Relaxed structures from a DFT study of Ni on Mo's site in MoTe2 (P63/mmc)

They can include metastable forms and reference structures, such as a clean host or a free molecule. Learned potentials proposed many of the starting structures, and made any amorphous part.

A periodic cell (Mo37NiTe76, charge +1, net moment 1 μB), relaxed in r2SCAN+rVV10:
114
Lattice="-12.3977 -9.2029 0 -14.1688 6.1353 0 -7.0844 0 -14.1809" pbc="T T T"
Te -28.304 -2.065 -12.479
Te -10.658 -2.057 -12.477
Te -21.243 -2.007 -12.481
Te -17.709 -2.014 -12.489
Te -12.423 1.005 -12.483
Te -21.255 4.078 -12.452
Te -17.682 4.079 -12.482
Te -26.572 -5.115 -12.419
Te -23.033 -5.104 -12.45
Te -15.924 -5.107 -12.447
Te -24.786 -2.038 -12.431
Te -14.165 -2.041 -12.416
Te -26.563 1.017 -12.436
Te -23.033 1.027 -12.433
Te -19.478 1.019 -12.415
Te -15.941 1.023 -12.437
Te -17.731 -8.162 -12.278
Te -19.477 -5.136 -12.283
Te -8.823 1.042 -12.265
Ni -19.467 -7.139 -10.638
Mo -15.793 -7.143 -10.637
Mo -28.364 -4.078 -10.637
Mo -24.789 -4.086 -10.639
Mo -14.157 -4.099 -10.637
Mo -21.338 -3.972 -10.638
Mo -17.619 -3.972 -10.639
Mo -8.909 -1.157 -10.636
Mo -19.468 -1.058 -10.637
Mo -26.57 -1.035 -10.638
Mo -22.998 -1.019 -10.638
Mo -15.968 -1.024 -10.637
Mo -12.373 -1 -10.636
Mo -14.156 2.02 -10.638
Mo -24.808 2.059 -10.638
Mo -21.264 2.051 -10.637
Mo -17.691 2.07 -10.637
Mo -10.768 2.064 -10.638
Mo -19.433 4.981 -10.637
Te -17.733 -8.161 -8.998
Te -19.477 -5.136 -8.994
Te -8.824 1.043 -9.01
Te -14.165 -2.041 -8.858
Te -19.476 1.019 -8.86
Te -14.173 4.088 -8.857
Te -23.034 -5.104 -8.828
Te -15.924 -5.106 -8.828
Te -12.393 -5.119 -8.841
Te -28.304 -2.064 -8.795
Te -10.659 -2.059 -8.797
Te -24.786 -2.04 -8.845
Te -21.244 -2.008 -8.795
Te -17.709 -2.016 -8.786
Te -23.031 1.025 -8.842
Te -15.939 1.022 -8.839
Te -12.422 1.007 -8.792
Te -21.253 4.078 -8.822
Te -17.683 4.079 -8.792
Te -19.481 -7.158 -5.342
Te -15.942 -7.158 -5.345
Te -12.396 -7.157 -5.344
Te -24.797 -4.09 -5.342
Te -21.25 -4.089 -5.346
Te -17.712 -4.092 -5.346
Te -14.169 -4.088 -5.341
Te -10.625 -4.092 -5.34
Te -23.026 -1.021 -5.34
Te -19.482 -1.019 -5.341
Te -15.937 -1.021 -5.341
Te -12.398 -1.025 -5.338
Te -8.856 -1.017 -5.346
Te -5.311 -1.017 -5.344
Te -21.256 2.043 -5.342
Te -17.711 2.046 -5.342
Te -10.621 2.044 -5.348
Te -14.17 2.05 -5.341
Te -15.937 5.111 -5.338
Mo -7.085 -2.044 -3.552
Mo -14.168 -8.178 -3.55
Mo -23.025 -5.113 -3.549
Mo -19.481 -5.114 -3.547
Mo -15.941 -5.113 -3.546
Mo -12.398 -5.114 -3.547
Mo -8.858 -5.114 -3.541
Mo -24.797 -2.045 -3.546
Mo -21.255 -2.044 -3.546
Mo -17.711 -2.046 -3.549
Mo -14.17 -2.046 -3.542
Mo -10.625 -2.046 -3.546
Mo -19.483 1.025 -3.546
Mo -15.939 1.024 -3.546
Mo -12.396 1.025 -3.55
Mo -8.854 1.025 -3.545
Mo -5.314 1.025 -3.543
Mo -17.711 4.092 -3.545
Mo -14.168 4.092 -3.54
Te -12.397 -7.157 -1.75
Te -21.253 -4.091 -1.754
Te -17.711 -4.09 -1.75
Te -19.48 -1.021 -1.752
Te -12.395 -1.02 -1.753
Te -8.852 -1.022 -1.753
Te -5.315 -1.023 -1.753
Te -17.71 2.046 -1.751
Te -10.627 2.045 -1.751
Te -15.935 -7.157 -1.748
Te -24.792 -4.088 -1.745
Te -14.166 -4.094 -1.746
Te -10.63 -4.092 -1.746
Te -7.084 -4.088 -1.75
Te -23.028 -1.027 -1.745
Te -15.942 -1.022 -1.749
Te -14.167 2.044 -1.748
Te -7.084 2.047 -1.748
Te -15.94 5.12 -1.746

A periodic cell (Mo17NiTe36, charge +2), relaxed in HSE06 with forces of up to 0.11 eV/Å left:
54
Lattice="10.6266 0 0 5.3133 9.2029 0 0 0 14.1809" pbc="T T T"
Te 8.899 7.186 1.627
Te 5.322 0.986 1.68
Te 5.314 7.152 1.747
Te 12.365 7.189 1.679
Te 3.523 4.083 1.799
Te 7.081 4.094 1.751
Te 1.762 0.971 1.921
Te 10.578 4.116 1.921
Te 8.945 1.072 1.963
Mo 3.682 1.991 3.541
Mo 6.939 2.067 3.542
Ni 10.75 2.12 3.541
Mo 5.343 5.131 3.542
Mo 8.7 5.316 3.542
Mo 12.424 5.27 3.542
Mo 7.177 7.947 3.541
Mo 14.12 8.036 3.541
Mo 10.618 8.178 3.542
Te 8.945 1.071 5.121
Te 1.761 0.972 5.162
Te 10.578 4.117 5.162
Te 3.524 4.082 5.284
Te 7.082 4.093 5.332
Te 5.315 7.151 5.336
Te 5.32 0.985 5.402
Te 12.367 7.189 5.405
Te 8.899 7.186 5.456
Te 3.536 2.043 8.861
Te 7.084 2.045 8.862
Te 10.624 2.043 8.861
Te 5.307 5.109 8.865
Te 8.852 5.109 8.864
Te 12.395 5.108 8.86
Te 7.079 8.181 8.865
Te 10.627 8.184 8.875
Te 14.168 8.181 8.862
Mo 1.77 1.027 10.634
Mo 5.314 1.035 10.633
Mo 8.86 1.027 10.633
Mo 3.54 4.09 10.633
Mo 7.085 4.092 10.634
Mo 10.629 4.089 10.631
Mo 5.313 7.159 10.632
Mo 8.853 7.158 10.632
Mo 12.407 7.156 10.632
Te 3.537 2.045 12.405
Te 7.084 2.044 12.404
Te 10.623 2.044 12.404
Te 5.307 5.109 12.4
Te 8.854 5.108 12.4
Te 12.393 5.108 12.404
Te 7.079 8.179 12.401
Te 10.629 8.18 12.39
Te 14.168 8.18 12.402

A periodic cell (Mo17NiTe36, charge +1, net moment 1 μB), relaxed in HSE06:
54
Lattice="10.6266 0 0 5.3133 9.2029 0 0 0 14.1809" pbc="T T T"
Te 5.331 0.988 1.648
Te 12.371 7.196 1.646
Te 8.915 7.199 1.686
Te 3.52 4.08 1.791
Te 7.09 4.101 1.77
Te 5.322 7.153 1.762
Te 1.746 1.034 1.919
Te 8.892 1.041 1.946
Te 10.628 4.077 1.911
Mo 3.717 1.992 3.535
Mo 6.912 2.042 3.536
Ni 10.658 2.081 3.536
Mo 5.31 5.113 3.535
Mo 8.795 5.26 3.536
Mo 12.444 5.298 3.536
Mo 14.084 8.021 3.535
Mo 7.164 8.052 3.535
Mo 10.675 8.211 3.536
Te 8.893 1.04 5.125
Te 1.746 1.034 5.153
Te 10.628 4.076 5.158
Te 3.521 4.08 5.28
Te 7.091 4.1 5.301
Te 5.322 7.152 5.309
Te 5.331 0.987 5.423
Te 8.915 7.197 5.386
Te 12.374 7.196 5.426
Te 3.551 2.053 8.859
Te 7.099 2.054 8.858
Te 10.637 2.051 8.859
Te 5.324 5.118 8.861
Te 8.867 5.118 8.858
Te 12.409 5.117 8.858
Te 7.094 8.189 8.858
Te 10.64 8.191 8.869
Te 14.184 8.189 8.858
Mo 1.785 1.035 10.63
Mo 5.33 1.042 10.63
Mo 8.874 1.035 10.629
Mo 3.556 4.1 10.629
Mo 7.102 4.101 10.63
Mo 10.643 4.099 10.628
Mo 5.33 7.169 10.628
Mo 8.868 7.167 10.629
Mo 12.421 7.165 10.628
Te 3.551 2.053 12.4
Te 7.1 2.054 12.4
Te 10.637 2.052 12.399
Te 5.324 5.118 12.398
Te 8.868 5.117 12.4
Te 12.409 5.117 12.399
Te 7.095 8.188 12.4
Te 10.642 8.188 12.388
Te 14.184 8.188 12.399

A periodic cell (Mo17NiTe36, charge -1, net moment 1 μB), relaxed in HSE06 with forces of up to 0.13 eV/Å left:
54
Lattice="10.6266 0 0 5.3133 9.2029 0 0 0 14.1809" pbc="T T T"
Te 5.342 0.976 1.613
Te 12.371 7.216 1.631
Te 8.929 7.21 1.688
Te 7.111 4.097 1.812
Te 5.335 7.153 1.797
Te 1.755 1.049 1.934
Te 3.498 4.065 1.851
Te 10.644 4.076 1.917
Te 8.907 1.048 1.968
Mo 3.756 1.913 3.544
Mo 6.872 1.983 3.545
Ni 10.658 2.09 3.545
Mo 5.319 5.111 3.545
Mo 8.851 5.29 3.545
Mo 12.386 5.354 3.545
Mo 14.045 8.023 3.545
Mo 7.21 8.074 3.545
Mo 10.683 8.231 3.545
Te 8.906 1.048 5.122
Te 1.755 1.049 5.156
Te 3.498 4.065 5.238
Te 10.644 4.076 5.172
Te 7.112 4.097 5.276
Te 5.335 7.152 5.293
Te 8.929 7.21 5.402
Te 5.34 0.976 5.476
Te 12.372 7.218 5.459
Te 3.55 2.052 8.862
Te 7.101 2.055 8.864
Te 10.639 2.052 8.862
Te 5.323 5.115 8.859
Te 8.866 5.117 8.861
Te 12.409 5.117 8.86
Te 7.093 8.187 8.861
Te 10.638 8.189 8.873
Te 14.187 8.19 8.861
Mo 1.785 1.032 10.635
Mo 5.33 1.041 10.636
Mo 8.875 1.035 10.635
Mo 3.556 4.1 10.635
Mo 7.099 4.102 10.635
Mo 10.642 4.101 10.635
Mo 5.33 7.164 10.634
Mo 8.866 7.166 10.635
Mo 12.42 7.165 10.634
Te 3.55 2.053 12.409
Te 7.103 2.054 12.408
Te 10.639 2.052 12.407
Te 5.322 5.117 12.411
Te 8.866 5.117 12.408
Te 12.409 5.117 12.409
Te 7.093 8.187 12.408
Te 10.639 8.186 12.397
Te 14.186 8.188 12.406

A periodic cell (Mo17NiTe36, charge -2, net moment 2 μB), relaxed in HSE06:
54
Lattice="10.6266 0 0 5.3133 9.2029 0 0 0 14.1809" pbc="T T T"
Te 5.341 0.943 1.592
Te 1.893 0.941 1.723
Te 8.762 0.98 1.744
Te 12.349 7.126 1.713
Te 7.132 4.11 1.841
Te 5.31 7.115 1.761
Te 8.931 7.106 1.75
Te 3.437 4.068 1.885
Te 10.614 3.808 2.165
Ni 10.644 1.328 3.298
Mo 3.751 1.887 3.504
Mo 6.889 1.98 3.508
Mo 5.301 5.098 3.549
Mo 7.157 8.127 3.484
Mo 14.095 8.13 3.495
Mo 12.334 5.303 3.649
Mo 10.662 8.222 3.555
Mo 8.849 5.242 3.661
Te 1.717 1.091 5.106
Te 8.937 1.13 5.095
Te 3.49 4.026 5.257
Te 7.063 4.064 5.309
Te 5.316 7.178 5.255
Te 8.85 7.281 5.376
Te 12.419 7.284 5.41
Te 5.338 0.981 5.452
Te 10.599 4.332 5.556
Te 8.844 5.113 8.848
Te 12.401 5.111 8.849
Te 3.538 2.043 8.866
Te 7.087 2.046 8.869
Te 10.626 2.042 8.864
Te 5.307 5.113 8.862
Te 7.075 8.182 8.867
Te 10.625 8.177 8.868
Te 14.175 8.184 8.864
Mo 1.774 1.025 10.643
Mo 5.315 1.027 10.639
Mo 8.861 1.025 10.643
Mo 3.541 4.092 10.639
Mo 7.085 4.098 10.641
Mo 10.626 4.101 10.622
Mo 5.314 7.159 10.642
Mo 8.852 7.151 10.634
Mo 12.407 7.154 10.633
Te 3.543 2.047 12.414
Te 7.085 2.047 12.411
Te 10.626 2.053 12.41
Te 5.307 5.109 12.416
Te 8.859 5.106 12.411
Te 12.387 5.105 12.409
Te 7.085 8.174 12.414
Te 10.625 8.168 12.4
Te 14.166 8.177 12.415

A periodic cell (Mo17NiTe36, charge -3, net moment 1 μB), relaxed in HSE06:
54
Lattice="10.6266 0 0 5.3133 9.2029 0 0 0 14.1809" pbc="T T T"
Te 5.338 0.957 1.62
Te 1.889 0.922 1.692
Te 12.352 7.139 1.7
Te 8.772 0.98 1.755
Te 7.125 4.117 1.834
Te 5.316 7.123 1.771
Te 8.944 7.097 1.762
Te 3.441 4.077 1.881
Te 10.628 3.849 2.157
Ni 10.649 1.306 3.307
Mo 3.711 1.895 3.505
Mo 6.913 2.002 3.515
Mo 7.17 8.115 3.489
Mo 14.081 8.112 3.501
Mo 5.305 5.106 3.552
Mo 12.32 5.324 3.63
Mo 10.68 8.216 3.555
Mo 8.834 5.224 3.665
Te 1.706 1.07 5.122
Te 8.943 1.125 5.1
Te 3.477 4.03 5.24
Te 7.051 4.072 5.325
Te 5.321 7.18 5.256
Te 5.334 0.989 5.428
Te 8.867 7.267 5.371
Te 12.414 7.274 5.42
Te 10.603 4.298 5.542
Te 8.845 5.113 8.839
Te 12.398 5.111 8.841
Te 3.538 2.045 8.864
Te 7.085 2.045 8.866
Te 10.627 2.043 8.863
Te 5.307 5.113 8.861
Te 7.077 8.182 8.864
Te 10.623 8.178 8.866
Te 14.176 8.185 8.863
Mo 1.777 1.023 10.645
Mo 5.315 1.029 10.641
Mo 8.858 1.027 10.643
Mo 3.538 4.093 10.641
Mo 7.087 4.095 10.64
Mo 10.626 4.106 10.621
Mo 8.849 7.148 10.634
Mo 5.316 7.159 10.642
Mo 12.407 7.152 10.631
Te 3.543 2.048 12.42
Te 7.084 2.047 12.416
Te 10.627 2.055 12.41
Te 5.308 5.109 12.418
Te 8.859 5.105 12.415
Te 12.386 5.108 12.415
Te 7.087 8.173 12.418
Te 10.625 8.169 12.402
Te 14.166 8.178 12.415

A periodic cell (Mo17NiTe36, charge -4), relaxed in HSE06:
54
Lattice="10.6266 0 0 5.3133 9.2029 0 0 0 14.1809" pbc="T T T"
Te 12.409 7.207 1.649
Te 5.297 0.983 1.695
Te 10.649 4.231 1.722
Te 8.81 0.936 1.761
Te 7.1 4.088 1.759
Te 5.404 7.127 1.801
Te 8.872 7.266 1.798
Te 3.511 4.003 1.888
Te 1.558 1.151 2.175
Ni 9.944 2.467 3.317
Mo 6.994 1.989 3.498
Mo 8.878 5.197 3.483
Mo 12.397 5.326 3.519
Mo 14.164 7.999 3.519
Mo 3.704 1.864 3.622
Mo 5.354 5.085 3.552
Mo 10.734 8.207 3.555
Mo 7.133 8.117 3.65
Te 9.019 1.02 5.085
Te 10.686 4.003 5.116
Te 3.498 4.052 5.241
Te 7.156 4.064 5.258
Te 5.338 7.087 5.349
Te 8.962 7.119 5.329
Te 5.441 0.972 5.42
Te 12.438 7.202 5.415
Te 1.934 0.901 5.519
Te 7.087 8.16 8.822
Te 3.554 2.04 8.865
Te 7.108 2.038 8.876
Te 10.648 2.044 8.886
Te 5.318 5.101 8.864
Te 8.858 5.108 8.883
Te 12.415 5.107 8.859
Te 10.638 8.173 8.882
Te 14.187 8.17 8.869
Mo 1.801 0.964 10.628
Mo 5.335 1.029 10.649
Mo 7.083 4.092 10.649
Mo 12.429 7.134 10.647
Mo 5.343 7.153 10.648
Mo 8.829 7.171 10.642
Mo 8.879 1.005 10.65
Mo 3.546 4.101 10.652
Mo 10.658 4.12 10.656
Te 3.542 2.028 12.421
Te 7.106 2.035 12.43
Te 10.658 2.034 12.406
Te 5.319 5.105 12.435
Te 8.852 5.12 12.419
Te 12.42 5.111 12.44
Te 10.634 8.169 12.409
Te 14.188 8.167 12.423
Te 7.091 8.179 12.451

A periodic cell (Mo17NiTe36, charge -4), relaxed in HSE06 with forces of up to 0.20 eV/Å left:
54
Lattice="10.6266 0 0 5.3133 9.2029 0 0 0 14.1809" pbc="T T T"
Te 12.379 7.189 1.649
Te 5.277 0.973 1.714
Te 8.795 0.962 1.734
Te 10.63 4.228 1.699
Te 8.887 7.251 1.726
Te 7.104 4.085 1.79
Te 3.528 4.01 1.855
Te 5.393 7.177 1.865
Te 1.572 1.13 2.183
Ni 9.996 2.412 3.3
Mo 7.014 1.952 3.501
Mo 8.888 5.248 3.493
Mo 12.418 5.287 3.511
Mo 14.061 8.067 3.522
Mo 3.709 1.908 3.637
Mo 5.327 5.076 3.555
Mo 10.676 8.179 3.561
Mo 7.273 8.097 3.659
Te 9.021 1.037 5.122
Te 10.67 3.979 5.106
Te 7.153 4.059 5.241
Te 3.514 4.068 5.28
Te 5.326 7.145 5.294
Te 5.429 0.962 5.421
Te 8.988 7.097 5.413
Te 12.405 7.169 5.412
Te 1.975 0.888 5.545
Te 7.052 8.182 8.805
Te 14.208 8.2 8.839
Te 3.553 2.035 8.862
Te 7.103 2.042 8.879
Te 10.641 2.028 8.86
Te 5.327 5.111 8.871
Te 8.876 5.108 8.892
Te 12.413 5.097 8.878
Te 10.636 8.14 8.921
Mo 1.779 0.993 10.627
Mo 5.319 1.037 10.643
Mo 3.569 4.077 10.647
Mo 7.088 4.092 10.646
Mo 5.329 7.176 10.646
Mo 8.737 7.198 10.639
Mo 12.524 7.165 10.643
Mo 8.89 1.018 10.651
Mo 10.657 4.036 10.652
Te 3.54 2.025 12.415
Te 7.095 2.041 12.415
Te 10.655 2.02 12.43
Te 5.324 5.114 12.42
Te 8.87 5.119 12.401
Te 12.42 5.1 12.413
Te 10.632 8.138 12.361
Te 14.209 8.191 12.449
Te 7.055 8.2 12.466

A periodic cell (Mo17NiTe36, charge -2), relaxed in HSE06:
54
Lattice="10.6266 0 0 5.3133 9.2029 0 0 0 14.1809" pbc="T T T"
Te 1.911 0.951 1.713
Te 5.323 0.966 1.725
Te 8.735 0.982 1.743
Te 12.341 7.061 1.75
Te 3.512 4.121 1.806
Te 7.087 4.145 1.786
Te 8.931 7.047 1.771
Te 5.326 7.18 1.788
Te 10.612 3.725 2.202
Ni 10.643 1.287 3.281
Mo 3.648 2.072 3.518
Mo 6.965 2.118 3.523
Mo 14.051 8.143 3.498
Mo 7.21 8.159 3.486
Mo 5.301 5.128 3.552
Mo 12.42 5.162 3.642
Mo 10.645 8.128 3.561
Mo 8.779 5.131 3.655
Te 1.701 1.116 5.109
Te 8.945 1.15 5.091
Te 5.327 7.238 5.238
Te 5.323 0.99 5.338
Te 3.561 4.087 5.334
Te 7.024 4.107 5.364
Te 8.854 7.203 5.365
Te 12.406 7.197 5.386
Te 10.599 4.262 5.543
Te 8.847 5.111 8.845
Te 12.398 5.109 8.847
Te 3.539 2.043 8.863
Te 7.084 2.044 8.866
Te 10.624 2.04 8.86
Te 5.309 5.122 8.858
Te 7.079 8.185 8.866
Te 10.626 8.178 8.86
Te 14.171 8.186 8.862
Mo 1.774 1.029 10.642
Mo 5.315 1.024 10.636
Mo 8.86 1.026 10.642
Mo 3.545 4.095 10.634
Mo 7.084 4.099 10.636
Mo 10.625 4.095 10.621
Mo 5.314 7.164 10.64
Mo 8.857 7.151 10.631
Mo 12.404 7.155 10.63
Te 3.546 2.049 12.41
Te 7.08 2.048 12.409
Te 10.625 2.051 12.412
Te 5.308 5.114 12.412
Te 8.859 5.104 12.407
Te 12.388 5.105 12.403
Te 7.088 8.175 12.41
Te 10.626 8.171 12.402
Te 14.162 8.178 12.414

A periodic cell (Mo17NiTe36, charge -2), relaxed in HSE06 with forces of up to 0.14 eV/Å left:
54
Lattice="10.6266 0 0 5.3133 9.2029 0 0 0 14.1809" pbc="T T T"
Te 1.898 0.942 1.703
Te 5.335 0.944 1.659
Te 8.764 0.984 1.73
Te 8.93 7.081 1.745
Te 12.341 7.104 1.725
Te 3.47 4.092 1.848
Te 7.111 4.117 1.823
Te 5.309 7.148 1.784
Te 10.611 3.754 2.201
Ni 10.65 1.309 3.291
Mo 3.697 1.952 3.51
Mo 6.945 2.017 3.516
Mo 7.193 8.156 3.479
Mo 14.061 8.163 3.498
Mo 5.301 5.105 3.551
Mo 12.362 5.261 3.648
Mo 10.645 8.159 3.558
Mo 8.824 5.219 3.659
Te 1.709 1.09 5.118
Te 8.96 1.145 5.106
Te 5.317 7.211 5.233
Te 3.523 4.052 5.291
Te 7.048 4.076 5.328
Te 5.332 0.973 5.395
Te 8.846 7.252 5.381
Te 12.409 7.252 5.405
Te 10.596 4.309 5.563
Te 8.844 5.112 8.848
Te 12.401 5.11 8.848
Te 3.539 2.044 8.863
Te 7.084 2.045 8.866
Te 10.625 2.04 8.861
Te 5.309 5.118 8.858
Te 7.078 8.184 8.865
Te 10.625 8.178 8.863
Te 14.172 8.185 8.863
Mo 1.774 1.027 10.642
Mo 5.314 1.024 10.636
Mo 8.859 1.026 10.642
Mo 3.544 4.094 10.638
Mo 7.082 4.097 10.639
Mo 10.625 4.096 10.619
Mo 5.314 7.161 10.64
Mo 8.855 7.152 10.632
Mo 12.403 7.155 10.631
Te 3.545 2.048 12.412
Te 7.081 2.047 12.41
Te 10.626 2.052 12.41
Te 5.308 5.113 12.415
Te 8.86 5.104 12.408
Te 12.387 5.104 12.405
Te 7.088 8.175 12.412
Te 10.625 8.17 12.402
Te 14.164 8.178 12.413

A periodic cell (Mo17NiTe36, charge -2, net moment 4 μB), relaxed in HSE06:
54
Lattice="10.6266 0 0 5.3133 9.2029 0 0 0 14.1809" pbc="T T T"
Te 5.304 0.969 1.645
Te 8.918 7.197 1.631
Te 12.348 7.172 1.656
Te 3.51 4.078 1.815
Te 7.129 4.085 1.833
Te 5.325 7.194 1.836
Te 1.766 1.003 1.88
Te 8.9 1.055 1.93
Te 10.596 4.111 1.859
Mo 6.892 1.945 3.541
Mo 3.701 1.969 3.541
Ni 10.633 2.037 3.542
Mo 5.305 5.1 3.542
Mo 8.854 5.349 3.541
Mo 12.397 5.273 3.542
Mo 7.293 8.053 3.543
Mo 13.984 8.068 3.543
Mo 10.627 8.189 3.542
Te 1.766 1.003 5.202
Te 8.9 1.056 5.153
Te 7.129 4.084 5.25
Te 10.595 4.11 5.226
Te 5.325 7.193 5.25
Te 3.511 4.078 5.268
Te 5.303 0.968 5.437
Te 12.347 7.171 5.429
Te 8.92 7.194 5.453
Te 3.539 2.046 8.854
Te 7.087 2.048 8.857
Te 10.629 2.048 8.861
Te 5.31 5.111 8.857
Te 8.855 5.11 8.853
Te 12.395 5.109 8.851
Te 7.08 8.181 8.853
Te 10.626 8.182 8.872
Te 14.172 8.183 8.857
Mo 1.78 1.025 10.632
Mo 5.316 1.038 10.634
Mo 8.859 1.027 10.632
Mo 3.539 4.091 10.632
Mo 7.089 4.094 10.632
Mo 10.63 4.102 10.633
Mo 5.317 7.162 10.632
Mo 8.849 7.155 10.632
Mo 12.411 7.153 10.631
Te 3.538 2.046 12.412
Te 7.088 2.047 12.408
Te 10.629 2.047 12.404
Te 5.31 5.111 12.407
Te 8.853 5.11 12.413
Te 12.396 5.109 12.413
Te 7.081 8.181 12.409
Te 10.627 8.177 12.393
Te 14.172 8.181 12.407

A periodic cell (Mo17NiTe36), relaxed in HSE06:
54
Lattice="10.6266 0 0 5.3133 9.2029 0 0 0 14.1809" pbc="T T T"
Te 5.369 0.988 1.612
Te 12.39 7.231 1.621
Te 8.934 7.208 1.717
Te 3.463 4.049 1.843
Te 7.084 4.109 1.788
Te 5.327 7.127 1.78
Te 1.77 1.036 1.943
Te 10.642 4.099 1.919
Te 8.919 1.052 1.984
Mo 3.79 1.918 3.544
Mo 6.886 2.037 3.545
Ni 10.676 2.11 3.545
Mo 5.29 5.09 3.545
Mo 8.796 5.241 3.545
Mo 12.404 5.386 3.545
Mo 7.15 8.045 3.545
Mo 14.083 8 3.545
Mo 10.706 8.237 3.545
Te 1.769 1.036 5.146
Te 8.917 1.051 5.107
Te 3.462 4.05 5.247
Te 10.642 4.1 5.17
Te 7.085 4.109 5.301
Te 5.326 7.127 5.31
Te 8.934 7.207 5.373
Te 5.367 0.988 5.477
Te 12.391 7.233 5.468
Te 3.55 2.051 8.863
Te 7.102 2.054 8.865
Te 10.64 2.052 8.862
Te 5.321 5.114 8.862
Te 8.865 5.117 8.862
Te 12.408 5.117 8.861
Te 7.093 8.186 8.862
Te 10.638 8.189 8.877
Te 14.187 8.19 8.863
Mo 1.784 1.031 10.635
Mo 5.33 1.041 10.636
Mo 8.877 1.035 10.635
Mo 3.554 4.098 10.635
Mo 7.098 4.102 10.635
Mo 10.64 4.099 10.634
Mo 5.329 7.163 10.634
Mo 8.865 7.165 10.635
Mo 12.421 7.165 10.633
Te 3.55 2.051 12.408
Te 7.103 2.054 12.407
Te 10.64 2.052 12.408
Te 5.32 5.116 12.408
Te 8.866 5.117 12.407
Te 12.407 5.117 12.407
Te 7.093 8.186 12.408
Te 10.64 8.186 12.393
Te 14.187 8.189 12.405

A periodic cell (Mo17NiTe36, net moment 2 μB), relaxed in HSE06 with forces of up to 0.20 eV/Å left:
54
Lattice="10.6266 0 0 5.3133 9.2029 0 0 0 14.1809" pbc="T T T"
Te 5.346 0.985 1.628
Te 12.378 7.214 1.637
Te 8.927 7.201 1.691
Te 7.102 4.097 1.777
Te 5.331 7.158 1.768
Te 1.745 1.048 1.936
Te 3.515 4.073 1.855
Te 10.641 4.066 1.92
Te 8.878 1.032 1.962
Mo 3.753 1.923 3.544
Mo 6.892 2.034 3.545
Ni 10.628 2.073 3.545
Mo 5.355 5.136 3.545
Mo 8.823 5.273 3.545
Mo 12.394 5.358 3.546
Mo 14.085 8.013 3.544
Mo 7.197 8.058 3.544
Mo 10.695 8.232 3.545
Te 8.877 1.031 5.127
Te 1.745 1.048 5.154
Te 3.515 4.073 5.235
Te 10.64 4.065 5.169
Te 7.102 4.096 5.312
Te 5.331 7.157 5.322
Te 8.928 7.201 5.399
Te 5.344 0.984 5.461
Te 12.38 7.215 5.452
Te 3.551 2.052 8.863
Te 7.102 2.055 8.864
Te 10.64 2.052 8.862
Te 5.323 5.116 8.861
Te 8.867 5.118 8.862
Te 12.41 5.117 8.862
Te 7.094 8.188 8.862
Te 10.638 8.189 8.875
Te 14.187 8.19 8.863
Mo 1.785 1.033 10.635
Mo 5.33 1.041 10.636
Mo 8.876 1.035 10.635
Mo 3.556 4.1 10.635
Mo 7.1 4.103 10.636
Mo 10.642 4.1 10.634
Mo 5.331 7.165 10.634
Mo 8.866 7.165 10.635
Mo 12.421 7.166 10.634
Te 3.551 2.053 12.408
Te 7.103 2.054 12.407
Te 10.64 2.053 12.407
Te 5.322 5.117 12.409
Te 8.867 5.117 12.408
Te 12.409 5.117 12.407
Te 7.094 8.187 12.408
Te 10.64 8.186 12.395
Te 14.187 8.189 12.405

A periodic cell (Mo17NiTe36, net moment 4 μB), relaxed in HSE06 with forces of up to 0.16 eV/Å left:
54
Lattice="10.6266 0 0 5.3133 9.2029 0 0 0 14.1809" pbc="T T T"
Te 8.918 7.195 1.629
Te 5.305 0.979 1.662
Te 12.353 7.176 1.663
Te 3.52 4.08 1.811
Te 7.109 4.085 1.817
Te 5.317 7.18 1.817
Te 1.744 1.001 1.905
Te 8.93 1.063 1.95
Te 10.594 4.089 1.903
Mo 3.663 1.966 3.54
Mo 6.911 1.964 3.541
Ni 10.719 2.108 3.542
Mo 5.31 5.109 3.542
Mo 8.836 5.338 3.543
Mo 12.388 5.26 3.543
Mo 7.266 8.051 3.54
Mo 14.011 8.067 3.543
Mo 10.632 8.187 3.542
Te 8.93 1.063 5.134
Te 1.745 1 5.178
Te 10.594 4.087 5.182
Te 3.521 4.078 5.272
Te 7.109 4.082 5.267
Te 5.32 7.18 5.267
Te 5.305 0.979 5.419
Te 12.353 7.176 5.422
Te 8.916 7.198 5.455
Te 3.536 2.044 8.86
Te 7.085 2.045 8.86
Te 10.624 2.043 8.862
Te 5.309 5.109 8.86
Te 8.852 5.109 8.861
Te 12.395 5.109 8.859
Te 7.079 8.18 8.862
Te 10.627 8.181 8.87
Te 14.169 8.181 8.86
Mo 1.772 1.026 10.633
Mo 5.315 1.034 10.632
Mo 8.859 1.026 10.632
Mo 3.542 4.091 10.632
Mo 7.086 4.093 10.633
Mo 10.629 4.092 10.631
Mo 5.315 7.16 10.632
Mo 8.854 7.158 10.632
Mo 12.407 7.157 10.632
Te 3.537 2.044 12.405
Te 7.085 2.045 12.404
Te 10.624 2.044 12.402
Te 5.309 5.11 12.405
Te 8.853 5.108 12.403
Te 12.394 5.108 12.405
Te 7.079 8.179 12.403
Te 10.627 8.181 12.394
Te 14.17 8.181 12.404
